Calculated properties

Pb4ZnSeTe4 [Cm] was studied in PBEsol, where its lowest Γ-point phonon frequency excluding acoustic modes (imaginary reported as negative) equals 23.70 cm^-1.
Hg3Be5S7Se [P3m1] (+2.4% biaxial strain in the (10-10) plane) was studied in r2SCAN, where its mean atomic volume equals 19.2 Å^3/atom.
cubic MoMnIrGe [#216] (uniaxial [001] strain of -2%) was studied in SevenNet-l3i5 (machine-learned potential), where its elastic strain energy equals 0.565 meV/atom and its uniaxial stress (tension positive) equals -0.730 GPa.
cubic CH₄ [#217] (P = 0.5 GPa) was studied in HSE06+D3, where its computed lowest direct band-gap energy E_dir equals 9.591 eV.
Cs3BiAs6Se12 [P-3] was studied in r2SCAN+rVV10, where its mh* (harmonic average over directions) equals 1.903 mₑ.
Within LAK, MoN [Pnma] (-0.8% uniaxial strain along [001]) is found to have an electronic DOS in a window of about ±0.2 eV centered on the Fermi energy of 0.353 states/eV per atom.
Within r2SCAN, tetragonal Mn₂Mo₃Pt₂Ni₃ [#123] (constrained to the Mn₂Fe₃Pt₂Ni₃ lattice) (remark: doubtful) is found to have a transverse sound velocity vt of the polycrystalline aggregate of 2.839 km s⁻¹ and an elastic Debye temperature θD of 406.1 K.
Within PBEsol, InAl2P3 [Imm2] is found to have a mean atomic volume of 21.9 Å^3/atom.
monoclinic Zr₃Pd₂Ni₂Bi₂Sb₂ [#6] was studied in r2SCAN, where its electronic DOS in a window of about ±0.4 eV centered on the Fermi energy equals 0.432 states/eV per atom.
Within r2SCAN, proustite (Ag₃AsS₃) is found to have a mean atomic volume of 21.7 Å^3/atom. In the lab, it shows a volume of 20.85 Å³/atom (63 K, diffraction).
orthorhombic ScLiAlSn [#47] was studied in HSE06, where its transverse sound velocity vt of the polycrystalline aggregate equals 3.568 km s⁻¹ and its elastic Debye temperature θD equals 438.3 K.
Within PBEsol+DMFT, tetragonal TiVO₄ [#113] is found to have a largest long-lived d-shell local moment in the paramagnetic state of 0.835 μB, a maximum equal-time d-shell moment of 1.555 μB and a quasiparticle mass enhancement of 2.580.
Within vdW-DF2, hexagonal Ga₂TeSe [#187] (remark: without LO-TO splitting) is found to have a highest phonon wavenumber at q = 0 (without LO–TO splitting) of 257 cm^-1.
Within PET-OMAD-S (machine-learned potential), cubic Hf₅SnN₈ [#216] is found to have a lowest Γ-point phonon frequency excluding acoustic modes (imaginary reported as negative) of 70.26 cm^-1.
tetragonal MgCdTe₂ [#115] was studied in PBEsol, where its mean atomic volume equals 33.6 Å^3/atom.
cubic InSn₂TaO₆ [#225] was studied in HSE06, where its computed band-gap energy equals 2.90 eV.
bcc Si [#229] was studied in HSE06, where its mean atomic volume equals 14.3 Å^3/atom. In the lab, Si (Fd-3m) shows a volume of 20.02 Å³/atom (300 K, diffraction).
Within PBE+U, NaLuNi2F8 [I422] is found to have a net magnetization of 0.33 μB/atom.
Within DD-r2SCANH, CsAgPtF6 [P312] (on the lattice of RbAgPtF6) is found to have a computed band-gap energy of 6.36 eV.
Within PET-OMAD-S (machine-learned potential), rhombohedral PbZn₄Te₅ [#166] is found to have a formation energy per atom of -0.20 eV per atom.
tetragonal Ba₄SbTe₂Cl [#139] was studied in r2SCAN, where its B0 equals 28 GPa.
RhPd7 [Fm-3m] was studied in MACE-MPA-0 (machine-learned potential) (remark: without LO-TO splitting), where its highest phonon wavenumber at q = 0 (without LO–TO splitting) equals 210 cm^-1.
orthorhombic WIr₂Co [#38] was studied in r2SCAN, where its mean atomic volume equals 13.7 Å^3/atom.
tetragonal BaTiPb₂O₆ [#99] was studied in r2SCAN, where its mean atomic volume equals 14.7 Å^3/atom.
monoclinic HfPt₂Se₆ [#12] was studied in r2SCAN+D3(BJ), where its mass per unit volume equals 8.256 g/cc, its mean distance to the closest neighbouring atom equals 2.531 Å, its unit-cell edge length a equals 12.29 Å, its unit cell dimension b equals 3.713 Å, its lattice parameter c equals 10.30 Å and its cell angle beta (conventional cell) equals 116.9 deg.
C4H4I2ZnN2 [C2/c] was studied in rVV10, where its mean atomic volume equals 15.0 Å^3/atom.
Within HSE06+D3(BJ), trigonal W₃VS₇Te [#156] (alternating spin-up and spin-down (101̄0) planes) is found to have a net magnetization of 0.00 μB/atom.
orthorhombic BaPd₂In₅ [#71] was studied in PBEsol, where its formation energy per atom equals -0.52 eV per atom.
Within r2SCAN, rutile VO2 [P42/mnm] is found to have an electronic DOS in a window of about ±0.2 eV centered on the Fermi energy of 0.461 states/eV per atom, a spin polarisation of the electronic states near the Fermi level of 100 %, an isotropic shear modulus μ (Hill approximation) of 122.8 GPa, a Young's modulus (Voigt–Reuss–Hill average) of 315.9 GPa, a second-order elastic constant C11 of 325.3 GPa and a second-order elastic constant C12 of 235.3 GPa.
Within r2SCAN+D3(BJ), trigonal TaNbS₄ [#164] is found to have a mean atomic volume of 19.2 Å^3/atom.
trigonal NbWZr₂S₈ [#156] was studied in PBEsol+DMFT, where its largest long-lived d-shell local moment in the paramagnetic state equals 0.273 μB, its maximum equal-time d-shell moment equals 1.696 μB and its quasiparticle mass enhancement equals 1.184.
orthorhombic HgCdZnSe₃ [#44] was studied in PBEsol, where its B0 equals 56 GPa.